DFT results

Compound, Space group, System, Theory, Remark, Formation energy per atom [eV atom⁻¹], measured
Li₇Pt₂, P-31m, -, HSE, -, -0.30, -
Pb₃Sn₃S₂Se₄, P-3m1, -, PET-OMat-S (machine-learned potential), -, -0.50, -
Hf₂SnSSe₅, P3m1, -, r²SCAN+D3(BJ), -, -1.24, -
TiRhPtCu, Pmmm, -, GGA-PBEsol, -, -0.69, -
Au₃Hg₄, I4/mmm, -, GGA-PBEsol, -, 0.07, -
Y₂Au₂ZnHg₂, P-1, "P-1 ordered phase, 25% dissimilar pairs", GGA-PBEsol, -, -0.59, -
VMo₃B₄, Cmc2₁, "Cmc21 ordered phase, 50% dissimilar pairs", r²SCAN+SOC, doubtful: it includes the strain energy of another functional's geometry, -0.60, -
MnCu₅Sb, P4/mmm, -, SevenNet-l3i5 (machine-learned potential), -, 0.09, -
Cs4Ca4AsPSb2, Ama2, -, PET-OMat-S+D3(BJ) (machine-learned potential), -, -0.84, -
CeNi, Cmcm, -, OFR2, -, -0.26, "formation enthalpy -60.6 kJ/mol (powder, high-temperature direct synthesis calorimetry)"
KMgIrCl6, P312, -, r²SCAN, -, -1.53, -
AgCrTe2, R-3m, -, r²SCAN, -, -0.26, -
TlGaF₆, R-3, -, GGA-PBEsol, -, -2.21, -
HfSb, Fm-3m, -, GGA-PBEsol, -, -0.36, -
CdHg₄Se₅, I-4, -, vdW-DF2, -, -0.13, -
Ag2CuTiSe4, I-4, -, r²SCAN, -, -0.51, -
Zr₃Ti₃Sn₂Pb, P-62m, -, DFT-LDA, doubtful: it includes the strain energy of another functional's geometry, -0.41, -
BaMgBiTaO₆, F-43m, -, MACE-MPA-0 (machine-learned potential), -, -2.53, -
Ga₂B₂N₃Sb, R3m, -, r²SCAN, -, -0.07, -
Nb₂Zr₂CN₃, R-3m, -, r²SCAN, -, -1.36, -
CdSnCl₆, R-3, -, mBEEF, -, -1.12, -
BaNi₃Si, P4/nmm, -, GGA-PBEsol, -, -0.16, -
In₂Si, Fm-3m, -, vdW-DF-cx, -, 0.24, -
ScAg3, P4/nmm, -, GGA-PBEsol, -, -0.07, -